First-principles data

Calculations on TaW (space group Cmmm) with GGA-PBEsol (remark: without LO-TO splitting) yield a highest zone-center phonon of 199 cm-1.
With Stillinger-Weber (force field), we obtain for Cd4Hg2Se2TeS3 (space group C2) (remark: without LO-TO splitting) a highest zone-center phonon of 356 cm-1.
Calculations on HfAlC₂ (space group P4/mmm) (+2.4% uniaxial strain along [001], other dimensions held) with r²SCAN (remark: without LO-TO splitting) yield a highest zone-center phonon of 609 cm-1.
With GGA-PBEsol, we obtain for hexagonal zinc sulfide (+0.75% shear strain between [0001] and [1-100]) (remark: without LO-TO splitting) a highest zone-center phonon of 337 cm-1. Measurements on unstrained ZnS (F-43m) find a highest zone-centre phonon of 277.5 cm⁻¹ (16 K, Raman scattering).
With HSE, we obtain for Zr₄CN₃ (space group Pm3̄m) (remark: without LO-TO splitting) a highest zone-center phonon of 558 cm-1.
Calculations on InGa₂PSb₂ (space group I4̄m2) with r²SCAN (remark: without LO-TO splitting) yield a highest zone-center phonon of 312 cm-1.
With GGA-PBEsol, we obtain for Al₅C₃N (space group P6₃mc) (+2% biaxial strain in the (0001) plane, other dimensions held) (remark: without LO-TO splitting) a highest zone-center phonon of 851 cm-1. As measured, unstrained Al5C3N (P63mc) has a highest zone-centre phonon of 855 cm⁻¹ (powder, Raman backscattering).
Calculations on Sr3Ca3SnS8 (space group R-3m) (+3% uniaxial strain along [11-20]) with GGA-PBEsol (remark: without LO-TO splitting) yield a highest zone-center phonon of 265 cm-1.
Calculations on gadolinium pyrosilicate (Gd₂Si₂O₇) (space group C2/m) with r²SCAN (remark: without LO-TO splitting) yield a highest zone-center phonon of 1065 cm-1.
With GGA-PBEsol, we obtain for L12 NbIr₃ (+1% uniaxial strain along [111]) (remark: without LO-TO splitting) a highest zone-center phonon of 175 cm-1.
Calculations on ordered In₀.₂₅Al₀.₇₅Sb₀.₂₅As₀.₇₅ (space group P3m1) (-3% biaxial strain in the (10-10) plane) with GGA-PBEsol (remark: without LO-TO splitting) yield a highest zone-center phonon of 383 cm-1.
With HSE06+D3, we obtain for GaBrCl2 (space group P1) (remark: without LO-TO splitting) a highest zone-center phonon of 301 cm-1.
With MACE-MPA-0 (machine-learned potential), we obtain for ordered GeAs₀.₂₅P₀.₇₅ (space group I4mm) (remark: without LO-TO splitting) a highest zone-center phonon of 295 cm-1.
Calculations on SnZrCl₆ (space group R3̄) with PET-MAD-S 1.6 (machine-learned potential) (remark: without LO-TO splitting) yield a highest zone-center phonon of 323 cm-1.
Calculations on K₂TlBiI₄Br₂ (space group P1) with GGA-PBEsol (remark: without LO-TO splitting) yield a highest zone-center phonon of 130 cm-1.
Calculations on Ba₂Pd (space group I4/mmm) with AM05 (remark: without LO-TO splitting) yield a highest zone-center phonon of 100 cm-1.
With HSE12s+SOC, we obtain for cubic perovskite BaMoO₃ (-3% uniaxial strain along [111]) (remark: without LO-TO splitting) a highest zone-center phonon of 572 cm-1.
Calculations on RbTlI₂O₆ (space group Pm) with r²SCAN (remark: without LO-TO splitting) yield a highest zone-center phonon of 796 cm-1.
Calculations on Cu₂ZnSiS₂Te₂ (space group C2) with HSE (remark: without LO-TO splitting) yield a highest zone-center phonon of 480 cm-1.
With GGA-PBEsol, we obtain for Sc₃C₂ (space group R3̄m) (remark: without LO-TO splitting) a highest zone-center phonon of 601 cm-1.
Calculations on CaLaPt (space group Cmcm) with r²SCAN (remark: without LO-TO splitting) yield a highest zone-center phonon of 180 cm-1.
With HSE, we obtain for SrIr₂Si₂ (space group I4/mmm) (remark: without LO-TO splitting) a highest zone-center phonon of 406 cm-1.
Calculations on Mg₂In₂Se₃Te₂ (space group P3̄m1) with rev-vdW-DF2 (remark: without LO-TO splitting) yield a highest zone-center phonon of 268 cm-1.
Calculations on K2Li2SeTe (space group P4mm) (-1.2% uniaxial strain along [110]) with DFT-LDA (remark: without LO-TO splitting) yield a highest zone-center phonon of 365 cm-1.
Calculations on Nb₂Pd (space group Fmmm) (-1% biaxial strain in the (100) plane) with GGA-PBEsol (remark: without LO-TO splitting) yield a highest zone-center phonon of 240 cm-1.
With r²SCAN, we obtain for Fe₂PtPd (space group P4/mmm) (+2.4% biaxial strain in the (001) plane, other dimensions held) (remark: without LO-TO splitting) a highest zone-center phonon of 222 cm-1.
Calculations on Lu₅In (space group P4/mmm) with r²SCAN (remark: without LO-TO splitting) yield a highest zone-center phonon of 127 cm-1.
With r²SCAN, we obtain for ordered SnS₀.₅Se₁.₅ (space group C2) (remark: without LO-TO splitting) a highest zone-center phonon of 333 cm-1.
With optB88-vdW, we obtain for TiIrRhIn (space group I4̄m2) (+1% biaxial strain in the (001) plane) (remark: without LO-TO splitting) a highest zone-center phonon of 218 cm-1.
With GGA-PBEsol, we obtain for hexagonal diamond Si (space group P63/mmc) (remark: without LO-TO splitting) a highest zone-center phonon of 503 cm-1. Measurements on it find a highest zone-centre phonon of 516 cm⁻¹ (4-layer polytype, powder, Raman at room temperature).
Calculations on ordered Ga₀.₇₅Al₀.₂₅P₀.₅Sb₀.₅ (space group R3m) (-1.2% uniaxial strain along [11-20]) with PET-OMAD-S (machine-learned potential) (remark: without LO-TO splitting) yield a highest zone-center phonon of 415 cm-1.
With r²SCAN, we obtain for Ti₆PdSn (space group Pm3̄) (remark: without LO-TO splitting) a highest zone-center phonon of 328 cm-1.